DFT results

crystal, space group, lab value, functional, remark, calculated bandgap energy [eV]
TiSiTe, #129, -, optB86b-vdW, -, 0.00
NbP2, C2/m, -, GGA-PBEsol, -, 0.00
cadmium(II) oxide, #225, "band gap 0.84 eV (rocksalt, 300 K, indirect)", HSE, -, 0.90
Ti4N3Cl2, P-3m1, -, vdW-DF3-opt2, -, 0.00
WTeSe, #12, -, HSE06+D3, -, 0.00
Cs2Rb3SnP3, #14, -, HSE, -, 1.51
PbTi3O7, P21/m, -, HSE, -, 3.41
Sr5P3H, P63/mcm, -, DD-RSH-CAM with spin-orbit coupling, -, 1.61
RbBaSb, P63/mmc, -, DD-RSH-CAM with spin-orbit coupling, -, 0.96
Ba(IO3)2·H2O, #2, -, an optimally tuned hybrid with spin-orbit coupling, -, 6.75
Mn6WO12, #148, -, HSE, -, 2.27
orthorhombic ruthenium ditelluride, -, RuTe2 (phase not stated): band gap 0.25 eV (thermal gap), r2SCAN+rVV10, -, 0.53
ScMo2C3, P63/mmc, -, r²SCAN, -, 0.00
InAsS4, #82, -, DD-r2SCANH with spin-orbit coupling, -, 3.37
samarium(III) oxide, #206, band gap 5.0 eV (cubic), HSE, 4f levels left out, 5.26
DyCuO3, Pnma, -, r2SCAN+U+rVV10, 4f levels left out, 1.09
CuAlSi2P4, #7, -, HSE, -, 1.86
neodymium oxide chloride, #129, NdOCl (P4/nmm): band gap 4.57 eV (nanostructure), HSE, 4f levels left out, 6.00
MgZnTe2, R3m, -, G0W0 with spin-orbit coupling, -, 2.57
La4MgW8O27, #165, -, r2SCANh, -, 0.00
WMoSe4, #187, "Mo0.5W0.5Se2 (monolayer, P63/mmc): optical gap 1.63 eV (monolayer, 12 K, photoluminescence)", HSE06+D3, -, 1.15
Sc2O3, R-3c, "Sc2O3 (bixbyite, Ia-3): band gap 6.3 eV", HSE, -, 6.03
Lu2WO6, #13, -, r²SCAN, -, 3.54
calcium perrhenate, #147, -, r2SCAN0, -, 6.99